* beta-zirconium monosilicide(0 1 0), 19.9 Å film: PBE mean distance to the nearest neighbour 2.639 Å, distance between the film's outermost nuclei 17.46 Å, shortest distance between two atoms 2.457 Å
* MgCd2ZnTe2Se2 (space group P1): MACE-MPA-0 (machine-learned potential) bulk modulus 40 GPa
* monoclinic PdSeS (space group P2_1/c): PET-OMAD-S (machine-learned potential) volume 20.1 Å³ per atom
* hexagonal SnO2 (tin dioxide) (space group P6_422): PBEsol formation energy -1.29 eV per atom [experiment: SnO2 (tetragonal, P42/mnm): formation enthalpy -577.63 kJ/mol (298 K)]
* trigonal AlIn2Sb3(11-20) (space group P3m1), 9.1 Å film: SCAN electron affinity 3.94 eV
* AgCu2 (space group P-3m1), Li substituting for Ag, 1 in 9: WC (remark: doubtful) density of states within about 0.4 eV of the Fermi level 0.305 states/eV per atom
* galena (PbS) (space group Fm-3m): r2SCAN longitudinal speed of sound in a polycrystal 3.723 km/s, transverse speed of sound in a polycrystal 2.093 km/s, elastic Debye temperature 232.6 K [experiment: longitudinal speed of sound 3460 m/s (NaCl type), transverse speed of sound 2.049 km/s (295 K, Voigt-Reuss-Hill average of measured elastic constants), Debye temperature 225 K (NaCl type, calorimetric)]
* WMo2ReSe8 (space group Pmm2): PBE+D3(BJ) density of states within about 0.4 eV of the Fermi level 0.227 states/eV per atom
* trigonal CO2 (carbon dioxide) (space group P3_121): r2SCAN calculated widest gap near the Fermi level 7.015 eV, calculated gap between filled and empty levels 7.015 eV
* tetragonal germania(0 0 1), 4.3 Å film: PBEsol electron affinity 6.34 eV
* rhombohedral AlGaSb2(11-20) (space group R3m), 8.8 Å film: HSE06@PBE calculated smallest direct gap 1.522 eV
* orthorhombic VNbTi2O8 (space group Immm): SevenNet-l3i5 (machine-learned potential) highest zone-centre vibration of the computed cell 766.3 cm⁻¹, energy of mixing from TiVO4 and TiNbO4 in the Cmmm structure -81.90 meV/atom